Calculated properties

galena (PbS) (Fm-3m), +1% uniaxial strain along [110] | DFT-PBEsol | lowest optical phonon at the zone centre (negative if imaginary): 58.86 cm⁻¹
SrGeTeO₆ (P312) | DFT-r2SCAN | density: 5.244 g/cm³ | mean distance to the nearest neighbour: 1.977 Å | lattice constant a: 5.079 Å | lattice constant c: 5.440 Å | mean distance from the Ge site to its 6 nearest neighbours: 1.904 Å [expt.: a = 5.066, c = 5.404 Å (diffraction)]
Al₅NAs₄ (R3m) | DFT-PBEsol (remark: without LO-TO splitting) | highest zone-center phonon: 678 cm-1
MgMoO4 (C2/c) | MACE-MPA-0 (machine-learned potential) | lowest optical phonon at the zone centre (negative if imaginary): -157.1 cm⁻¹
Cu₃InC (Pm3̄m) | DFT-PBEsol | calculated band gap: 0.00 eV
Al₆PAs₅ (C222), +0.75% biaxial strain parallel to (001) | DD-r2SCANH | calculated smallest direct gap: 2.196 eV
wolframite-type ScTaO4 (P2/c), -3% uniaxial strain along [010] | r2SCAN+SOC | energy relative to the unstrained cell: 5.917 meV/atom | uniaxial stress, positive in tension: -5.419 GPa
LaFe₂Ge₂ (I4/mmm) | DFT-PBEsol | volume: 16.7 Å³/atom